{"formula": "orthorhombic ZrTiSi₂", "sg": "Cmmm", "xc": "PET-MAD-S 1.6 (machine-learned potential)", "bulk elastic modulus [GPa]": 113}
{"formula": "HfNb2TiC4", "sg": "C2/m", "case": "-1.2% biaxial strain in the (001) plane", "xc": "PBEsol", "V/N [A^3/atom]": 11}
{"formula": "trigonal Li₂W₃O₉", "sg": "P-3m1", "xc": "PBEsol", "near-Fermi-level density of states (DOS, window half-width ≈ 0.4 eV) [states/eV per atom]": 0.162}
{"formula": "trigonal NbSbCl", "sg": "P3m1", "xc": "TPSS", "remark": "doubtful: it includes the strain energy of another functional's geometry", "ΔH_f [eV/atom]": -0.5}
{"formula": "SnSi3C2Ge2", "sg": "Pm", "case": "+1.5% shear strain between [001] and [010]", "xc": "GFN1-xTB (tight binding)", "near-Fermi-level density of states (DOS, window half-width ≈ 0.2 eV) [states/eV per atom]": 0.260, "E_strained − E_unstrained [meV atom⁻¹]": 0.549, "τ_shear [GPa]": 0.728}
{"formula": "rhombohedral Pd₃Cu₃Sn₂", "sg": "R-3m", "xc": "SevenNet-l3i5 (machine-learned potential)", "ΔH_f [eV/atom]": -0.2}
{"formula": "θ-Al₂O₃", "case": "(001)-plane biaxial strain: -4.5%", "xc": "GW (G0W0@PBE)", "calculated E_g^dir [eV]": 8.080, "experimental value": "unstrained Al2O3 (hR10, R-3c): band gap 8.7 eV (ceramic, >99% purity)"}
{"formula": "LiAsBr4", "sg": "C2/m", "xc": "r2SCAN+D3(BJ)", "bulk elastic modulus [GPa]": 18}
{"formula": "trigonal GeSi₃", "sg": "P3m1", "xc": "GFN1-xTB (tight binding)", "bulk elastic modulus [GPa]": 81}
{"formula": "PtCu3", "sg": "Pm-3m", "xc": "rVV10", "V/N [A^3/atom]": 13}
{"formula": "tetragonal ScBiO₂S", "sg": "I4mm", "xc": "MACE-MPA-0 (machine-learned potential)", "V/N [A^3/atom]": 16}
{"formula": "antiperovskite Ca3PbO", "sg": "Pm-3m", "case": "at 1 GPa", "xc": "PBEsol", "V/N [A^3/atom]": 22, "experimental value": "Ca3PbO (Pm-3m) at ambient pressure: volume 22.77 Å³/atom (diffraction)"}